{"compound": "(11-20)-oriented NaYSSe surface", "space_group": "R3m", "system": "8.0 Å film", "method": "DFT (PBEsol)", "ionization potential [eV]": 4.98}
{"compound": "Pt5S4Se3Te3", "space_group": "P1", "method": "HISS", "density of states within about 0.4 eV of the Fermi level [states/eV per atom]": 0.127}
{"compound": "AuGaSe2", "space_group": "Pna21", "system": "(010) surface, 12.8 Å film", "method": "DFT (PBEsol)", "ionization potential [eV]": 5.25}
{"compound": "Mg4MnSTe4", "space_group": "I-4", "system": "(100) surface, 4.9 Å film", "method": "DFT (PBEsol)", "largest spin moment on one atom [μB]": 4.297}
{"compound": "GeSi2", "space_group": "Amm2", "system": "neutral silicon monovacancy (site 4 of 4), 36-atom cell, Ge-rich", "method": "vdW-DF-cx", "remark": "doubtful: it includes the strain energy of another functional's geometry", "formation energy [eV]": 2.90}
{"compound": "MnS2 (manganese sulfide)", "space_group": "P-3m1", "system": "sheet, 3 layers", "method": "HSE06 hybrid DFT", "remark": "doubtful", "theoretical band gap [eV]": 0.33, "experiment": "bulk MnS2 (Pa-3): band gap = 2.0 eV (approximate value quoted from Zhou et al.)"}
{"compound": "TaMo2", "space_group": "I4/mmm", "system": "Mn substituting for Mo, 1 in 18", "method": "HSE06 hybrid DFT", "density of states within about 0.4 eV of the Fermi level [states/eV per atom]": 0.347}
{"compound": "B3N2P", "space_group": "I-4m2", "method": "HSE06 hybrid DFT", "remark": "doubtful: it includes the strain energy of another functional's geometry", "formation energy [eV per atom]": -0.53}
{"compound": "Y8SiAs4S3", "space_group": "R-3m", "system": "neutral sulfur-on-arsenic antisite (site 1 of 2), 32-atom cell, from the pure elements", "method": "DFT (PBEsol)", "formation energy [eV]": -1.10}
{"compound": "Sr2Ca6Ir intermetallic", "space_group": "Fm-3m", "system": "(111) surface plane, 19.5 Å film", "method": "r2SCAN meta-GGA", "surface energy [J/m²]": 0.39}
{"compound": "Hf3Fe2In", "space_group": "P4/mmm", "system": "neutral In vacancy, 24-atom cell", "method": "r2SCAN meta-GGA", "density of states within about 0.4 eV of the Fermi level [states/eV per atom]": 0.636}
{"compound": "MgTi2CrIr2Al2", "space_group": "P-4m2", "system": "manganese substituting for iridium (14-fold site), 1 in 8", "method": "DFT (PBEsol)", "density of states within about 0.4 eV of the Fermi level [states/eV per atom]": 0.479, "spin polarisation near the Fermi level [%]": -2.03, "net spin moment of the cell [μB]": 0.867, "largest spin moment on one atom [μB]": 2.082}
{"compound": "Cd2GeAs4", "space_group": "Pnma", "system": "Au substituting for Cd, 1 in 8", "method": "DFT (PBEsol)", "substitution energy [eV]": 0.38}
{"compound": "YAlNb2O8 (yttrium aluminum niobium oxide)", "space_group": "C2", "method": "r2SCAN meta-GGA", "mean distance from Y to its 8 nearest neighbours [Å]": 2.324, "mean distance from Al to its 8 nearest neighbours [Å]": 2.273}
{"compound": "La6RuSn2 intermetallic", "space_group": "P-62m", "system": "(10-10) surface plane, 14.5 Å film", "method": "DFT (PBEsol)", "theoretical band gap [eV]": 0.00}
{"compound": "RbKS (rubidium potassium sulfide)", "space_group": "Pnma", "system": "arsenic substituting for sulfur, 1 in 8", "method": "HSE06 hybrid DFT", "theoretical widest gap near the Fermi level [eV]": 1.168, "theoretical gap between filled and empty levels [eV]": 1.168, "net spin moment of the cell [μB]": 1, "largest spin moment on one atom [μB]": 0.670}
{"compound": "AgInSn intermetallic", "space_group": "F-43m", "system": "(110) surface plane, 11.7 Å film", "method": "GAM", "density of states within about 0.2 eV of the Fermi level [states/eV per atom]": 0.496}
{"compound": "4H-SiC", "space_group": "P6_3mc", "system": "niobium substituting for silicon (site 1 of 2), 1 in 16", "method": "r2SCAN meta-GGA", "theoretical widest gap near the Fermi level [eV]": 2.036, "theoretical gap between filled and empty levels [eV]": 0.000, "experiment": "undoped SiC (4H, P63mc): band gap = 3.26 eV (below 5 K)"}
{"compound": "Ta4Mo intermetallic", "space_group": "I4/m", "system": "(100) surface plane, 18.2 Å film", "method": "r2SCAN meta-GGA", "work function [eV]": 4.02}
{"compound": "PdAuIn2 intermetallic", "space_group": "P4/mmm", "system": "(110) surface plane, 9.4 Å film", "method": "HSE06 hybrid DFT", "density of states within about 0.2 eV of the Fermi level [states/eV per atom]": 0.296}
{"compound": "VTe3 (vanadium telluride)", "space_group": "P2_1/m", "system": "sheet, 1 layer", "method": "rev-vdW-DF2", "work function [eV]": 4.85}
{"compound": "Ge3N4", "space_group": "I4_1/amd", "system": "platinum substituting for germanium (6-fold site), 1 in 12", "method": "optPBE-vdW", "remark": "doubtful: it includes the strain energy of another functional's geometry", "substitution energy [eV]": 1.22}
{"compound": "In6GaSn2 intermetallic", "space_group": "C2/m", "system": "(001) surface plane, 10.1 Å film", "method": "r2SCAN meta-GGA", "surface energy [J/m²]": 0.37}
{"compound": "SrAg2SnS3Se", "space_group": "P1", "system": "Bi substituting for Sn, 1 in 4", "method": "HSE06 hybrid DFT", "substitution energy [eV]": 1.88}